Computed values

Formula	Space group	Case	Method	Volume [Å³/atom]	measured
MgIn2	I4/mmm	+1.5% uniaxial strain along [110]	MACE-MPA-0 (machine-learned potential)	25	-
CsGeO6Cl	#149	-1.6% [11-20] uniaxial strain	HSE06	14	-
C24H20Si	#114	-	HSE06+D3	10	volume 10.29 Å³/atom (293 K, diffraction)
Ir5CuAl4	#123	-1.5% biaxial strain parallel to (001)	r2SCAN	13	-